Computed values

compound & symmetry & case & functional & result & measured \\
\hline
In$_{5}$AuBa & P4/mmm, No. 123 & - & AM05 & average DOS within approximately ±0.2 eV of the Fermi level 0.452 states/eV per atom & - \\
NiV$_{2}$Si$_{2}$ & Immm, No. 71 & constrained to the Nb$_{2}$NiSi$_{2}$ lattice & AM05 & average DOS within approximately ±0.2 eV of the Fermi level 0.603 states/eV per atom & - \\
TaW2 & Cmmm & - & WC & average DOS within approximately ±0.2 eV of the Fermi level 0.432 states/eV per atom & - \\
Pd$_{2}$VMg & P4/mmm, No. 123 & - & DFT-PBEsol & average DOS within approximately ±0.2 eV of the Fermi level 0.729 states/eV per atom; G$_{VRH}$ 74.76 GPa; modulus of elasticity (Hill average) 191.9 GPa; single-crystal elastic constant C11 275.5 GPa; single-crystal elastic constant C12 55.14 GPa; single-crystal elastic constant C13 114.9 GPa & - \\
Li$_{2}$AuHf & F$\bar{4}$3m, No. 216 & - & LDA (VWN) & average DOS within approximately ±0.2 eV of the Fermi level 1.211 states/eV per atom; average Fermi velocity 1.431 10⁵ m/s & - \\
ordered Zr$_{0.5}$Ti$_{0.5}$C & P4/mmm, No. 123 & - & r2SCAN+D3(BJ)-ATM & average DOS within approximately ±0.2 eV of the Fermi level 0.136 states/eV per atom; directionally averaged bare plasma frequency 3.349 eV; Drude plasma frequency for light polarized in the basal plane 3.319 eV; intraband plasma energy for polarisation parallel to the c axis 3.409 eV; bulk resistivity × MFP, directional mean 27.98 10⁻¹⁶ Ω m²; ab-plane ρ × λ 28.79 10⁻¹⁶ Ω m² & - \\
WFeBa$_{2}$O$_{6}$ double perovskite & Fm$\bar{3}$m, No. 225 & - & DFT-r2SCAN & average DOS within approximately ±0.2 eV of the Fermi level 0.219 states/eV per atom; spin polarization near E$_{F}$ -100 %; maximum site-projected spin moment 3.761 μB & WFeBa2O6 (I4/m): ordered moment = 3.49 μB (for Fe, 10 K, neutron powder diffraction) \\
Ge$_{3}$Pb$_{3}$C$_{2}$ & Cm, No. 8 & - & r2SCAN+SOC & average DOS within approximately ±0.2 eV of the Fermi level 0.268 states/eV per atom & - \\
NbHfGe$_{2}$ & R$\bar{3}$m, No. 166 & - & WC & average DOS within approximately ±0.2 eV of the Fermi level 0.572 states/eV per atom; average Fermi velocity 4.006 10⁵ m/s & - \\
NiAuSn & I4/mmm & +0.75% uniaxial strain along [100] & r2SCAN+rVV10 & average DOS within approximately ±0.2 eV of the Fermi level 0.633 states/eV per atom; strain energy per atom 0.312 meV per atom; stress along the uniaxial loading direction (positive for tension) 0.782 GPa & - \\
CrCo2Al & Fm-3m & - & optB88-vdW & average DOS within approximately ±0.2 eV of the Fermi level 1.024 states/eV per atom; average Fermi velocity 1.218 10⁵ m/s; spin polarization near E$_{F}$ 99.27 %; maximum site-projected spin moment 1.527 μB & - \\
Ag$_{2}$CuSr$_{3}$As$_{3}$ & R32, No. 155 & -1% biaxial strain parallel to (10$\bar{1}$0) & DFT-PBEsol & average DOS within approximately ±0.2 eV of the Fermi level 0.195 states/eV per atom; strain energy per atom 1.690 meV per atom; average in-plane stress (tensile positive) -1.183 GPa & - \\
Si$_{3}$C & P$\bar{4}$m2, No. 115 & +1.6% equibiaxial strain in (001), other strain components zero & DFT-r2SCAN & average DOS within approximately ±0.2 eV of the Fermi level 0.065 states/eV per atom; strain energy per atom 6.864 meV per atom; average in-plane stress (tensile positive) 4.560 GPa & - \\
InWO$_{4}$ & Cmmm, No. 65 & +3% equibiaxial strain in (001), other strain components zero & TPSS & average DOS within approximately ±0.2 eV of the Fermi level 0.205 states/eV per atom; strain energy per atom 25.52 meV per atom; average in-plane stress (tensile positive) 10.65 GPa & - \\
In$_{2}$V$_{4}$CO & P$\bar{3}$m1, No. 164 & - & r2SCAN+SOC & average DOS within approximately ±0.2 eV of the Fermi level 0.673 states/eV per atom & - \\
AgPdYMg & R3m, No. 160 & constrained to the MgLaPdAg lattice & DFT-r2SCAN & average DOS within approximately ±0.2 eV of the Fermi level 0.596 states/eV per atom; average Fermi velocity 5.571 10⁵ m/s; directionally averaged bare plasma frequency 5.301 eV; Drude plasma frequency for light polarized in the basal plane 5.908 eV; intraband plasma energy for polarisation parallel to the c axis 3.806 eV; bulk resistivity × MFP, directional mean 12.52 10⁻¹⁶ Ω m² & - \\